First-principles data

| Compound | Space group | System | Functional | Remark | Result | experiment |
|---|---|---|---|---|---|---|
| In2Ga | Fmmm | (010) surface, 4.8 Å film | DFT (PBEsol) | doubtful | DOS within ~0.2 eV of E_F 0.644 states/eV per atom | - |
| monoclinic HfTi intermetallic | Cm, no. 8 | - | DFT (PBEsol) | - | DOS within ~0.2 eV of E_F 1.040 states/eV per atom | - |
| monoclinic hafnium zirconium silicide (HfZrSi2) | P2_1/c, no. 14 | (100) face, d_slab = 12.2 Å | DFT (PBEsol) | - | DOS within ~0.2 eV of E_F 0.471 states/eV per atom | - |
| monoclinic TiGeSi | C2/c, no. 15 | - | DFT (PBE) | - | DOS within ~0.2 eV of E_F 0.375 states/eV per atom | - |
| trigonal zirconium tantalum carbide (ZrTa2C3) | P-3m1, no. 164 | (10-10) face, d_slab = 5.5 Å | DFT (PBE) | - | DOS within ~0.2 eV of E_F 0.526 states/eV per atom | - |
| tetragonal cesium zirconium arsenide (CsZr2As2) | I4/mmm, no. 139 | (100) face, d_slab = 6.8 Å | DFT (PBE) | - | DOS within ~0.2 eV of E_F 0.643 states/eV per atom | - |
| orthorhombic palladium nickel silicide (PdNiSi2) | Pmn2_1, no. 31 | (010) face, d_slab = 16.0 Å | DFT-LDA | - | DOS within ~0.2 eV of E_F 0.383 states/eV per atom | - |
| β-FeB | Pnma | - | RPBE | - | DOS within ~0.2 eV of E_F 0.784 states/eV per atom; spin polarization around the Fermi energy -69.87 %; largest single-site spin moment (m_max) 1.262 Bohr magnetons | ordered moment = 1.1 μB (for Fe, 4 K, magnetisation) |
| B19 MoIr | - | - | DFT (PBE) | - | DOS within ~0.2 eV of E_F 0.697 states/eV per atom; mean Fermi velocity ⟨v_F⟩ 5.560 10⁵ m/s | - |
| Ni2MnGa | - | (100) film, about 8 Å thick ({110} on the underlying tetragonal axes) | DFT (r2SCAN) | - | DOS within ~0.2 eV of E_F 0.565 states/eV per atom; spin polarization around the Fermi energy -21.35 %; largest single-site spin moment (m_max) 4.104 Bohr magnetons | - |
| omega-phase titanium (11-20) surface | - | d_slab = 6.8 Å | DFT (PBE) | - | DOS within ~0.2 eV of E_F 1.889 states/eV per atom | - |
| Cu3Au-type ScIr3 | - | - | DFT (PBE) | - | DOS within ~0.2 eV of E_F 1.012 states/eV per atom; mean Fermi velocity ⟨v_F⟩ 4.042 10⁵ m/s | - |
| orthorhombic titanium niobium silicide (TiNbSi4) | Amm2, no. 38 | (010) face, d_slab = 7.0 Å | DFT (PBEsol) | - | DOS within ~0.2 eV of E_F 0.487 states/eV per atom | - |
| Ni2AlAs | Pmc21 | (010) surface, 5.7 Å film | optB88-vdW | - | DOS within ~0.2 eV of E_F 0.618 states/eV per atom | - |
| tetragonal calcium diazenide (CaN2) | I4/mmm, no. 139 | - | r²SCAN+D4 | - | DOS within ~0.2 eV of E_F 0.426 states/eV per atom; mean Fermi velocity ⟨v_F⟩ 5.679 10⁵ m/s | - |
| orthorhombic CoNiCu intermetallic | Imm2, no. 44 | (010) face, d_slab = 8.8 Å | optB88-vdW | - | DOS within ~0.2 eV of E_F 1.264 states/eV per atom; spin polarization around the Fermi energy -76.08 %; largest single-site spin moment (m_max) 1.798 Bohr magnetons | - |